First-principles data

Crystal & Space group & Case & Functional & Remark & Result & lab value \\
\hline
HgPbS$_2$ & P4/mmm, No. 123 & - & r2SCAN+SOC & - & electronic density of states near the Fermi level (within about 0.2 eV) 0.212 states/eV per atom; average v$_F$ 7.154 10⁵ m/s & - \\
AgAlU & P6$_3$/mmc, No. 194 & - & SevenNet-l3i5 (machine-learned potential) & - & E$_{form}$ 0.00 eV per atom & - \\
Ga$_6$N$_2$P$_3$Sb & Pm, No. 6 & - & r²SCAN & - & electronic density of states near the Fermi level (within about 0.4 eV) 0.080 states/eV per atom & - \\
Bi$_2$Mn$_6$Ni & P$\bar{6}$2m, No. 189 & - & PET-OMat-S (machine-learned potential) & doubtful: it relaxed to a cell whose proportions differ from the given one's by over 8% & E$_{form}$ 0.35 eV per atom & - \\
BaBiO$_6$ScSr & R3, No. 146 & - & r²SCAN & - & average electron effective mass 0.59 mₑ & - \\
Al$_4$CaIrSi$_2$ & P4/mmm, No. 123 & +1.2% shear strain between [100] and [001] & SOGGA & - & electronic density of states near the Fermi level (within about 0.2 eV) 0.201 states/eV per atom; E(ε) − E(0) 0.491 meV per atom; tangential stress 0.736 GPa & - \\
SrCu2SiTe4 & I222 & - & PET-OMat-S (machine-learned potential) & - & E$_{form}$ -0.43 eV per atom & - \\
YbPt5 & Cm & - & PBEsol & doubtful & electronic density of states near the Fermi level (within about 0.4 eV) 0.936 states/eV per atom & - \\
Al$_6$As$_6$BiIn$_2$Sb & Cm, No. 8 & - & PBEsol & - & average volume per atom 26.0 Å³/atom & - \\
F$_6$Li$_2$Te & P$\bar{3}$1m, No. 162 & P-31m order with 67% unlike pairs & r²SCAN & - & average volume per atom 11.3 Å³/atom & - \\
Ge3SnS2Se2 & Pmm2 & - & TASK & doubtful: the gap is so narrow that the bands may be inverted & hole conductivity effective mass (directional harmonic mean) 0.107 mₑ & - \\
LuCu5 & F-43m & - & PBEsol & - & E$_{form}$ -0.18 eV per atom & formation enthalpy -112.8 kJ/mol (powder, direct synthesis calorimetry) \\
vacancy-ordered double perovskite Cl$_6$PtRb$_2$ & Fm$\bar{3}$m, No. 225 & +1% biaxial strain in the (001) plane, other dimensions held & PBEsol & doubtful & hole conductivity effective mass (directional harmonic mean) 2.636 mₑ & - \\
Ca3In2O6 & I4/mmm & at 12 GPa & RS-DDH & - & calculated band gap E$_g$ 3.37 eV & - \\
CoO$_6$Pb$_2$Pt & R$\bar{3}$, No. 148 & - & r²SCAN & - & magnetic moment per atom 0.33 Bohr magnetons per atom & - \\
AsNiZr & Cmcm, No. 63 & - & PBEsol+DMFT & - & calculated band gap E$_g$ 0.00 eV & - \\